Simulation summary

crystal, space group, system, method, remark, result, measured
TiHf₂N, "Immm, No. 71", -, "the Boltzmann equation for a metal (r²SCAN, scaled by Ziman's formula, with PBEsol's spin-orbit correction)", -, "phonon-limited resistivity at 77 K by Ziman's formula in r2SCAN, with any correction for spin-orbit coupling 4.11 μΩ cm", -
CuSm₃SiS₇, "P6₃, No. 173", (10-11) facet, r²SCAN+rVV10, -, surface energy 0.97 J/m², -
GaIn₂Na, "P4/mmm, No. 123", (102) facet, r²SCAN+rVV10, -, work function 3.39 eV, -
NbScGe, "I4/mmm, No. 139", "gap: HSE06, wavelength: 365, period: 100, width: 30, height: 150", "PBEsol, with independent particles", -, film's refractive index n at 365 nm 2.65; film's extinction coefficient k at 365 nm 2.37, -
Zn₃SeS₂, "Cc, No. 9", "temperature: 900, bands: hse06, carriers: holes, doping: 19", r²SCAN's bands fitted to HSE06's (without spin-orbit coupling), -, "band gap of the bands used, in HSE06 2.90 eV", -
BeCu₂SiTe₄, "I-42m, No. 121", -, DFT-r2SCAN, -, density 5.58 g/cm³; energy above competing phases 35 meV/atom; cohesive energy 3.35 eV/atom, -
GaCo₄Fe, "P3m1, No. 156", -, DFT-r2SCAN, -, net moment 1.64 μB per atom, -
La3MnFeS7, P63, -, DFT-r2SCAN, without scattering by spins, lattice thermal conductivity along a at 300 K by the Boltzmann equation in r2SCAN 1.48 W/(m K); lattice thermal conductivity along b at 300 K by the Boltzmann equation in r2SCAN 1.48 W/(m K); lattice thermal conductivity along c at 300 K by the Boltzmann equation in r2SCAN 2.00 W/(m K); mean lattice thermal conductivity with one isotope of each element at 300 K by the Boltzmann equation in r2SCAN 1.66 W/(m K); lattice thermal conductivity in its best direction at 300 K by the Boltzmann equation in r2SCAN 2.00 W/(m K), -
YCr(BO3)2, R-3, -, DFT-r2SCAN, the magnetic order is undecided, net moment 0.00 μB per atom, -
Y₂BaO₄, "Pnma, No. 62", -, Boltzmann equation in the hybrid HSE06, -, "share of the lattice thermal conductivity that is tunnelling between modes at 300 K by the Boltzmann equation in HSE06 7.97 %; ratio of the lattice thermal conductivity in HSE06 at 300 K in the best direction to that in the worst 2.62; lattice thermal conductivity in HSE06 at 300 K in the worst direction 3.10 W/(m K); mean width of the phonons, as a share of their frequency, in HSE06 at 300 K 2.3 %; mean lattice thermal conductivity at 300 K by the Boltzmann equation in HSE06 4.97 W/(m K)", "thermal conductivity = 3.9 W/(m K) (polycrystal, 88% dense, 298 K, laser flash with Neumann-Kopp heat capacity)"
RuTa₈, "I4/mmm, No. 139", -, r²SCAN+rVV10, -, shear modulus 66 GPa; Young's modulus 181 GPa, -
TiAl3-type Ga₃Ta, -, -, DFT-r2SCAN, -, bulk modulus 144 GPa, -